Benchmark for Tb3InN (Pm-3m)

Volume. Calculations give 22.45 Å³/atom with r²SCAN and 22.79 Å³/atom with PBE. In the lab it is 22.29 Å³/atom (diffraction).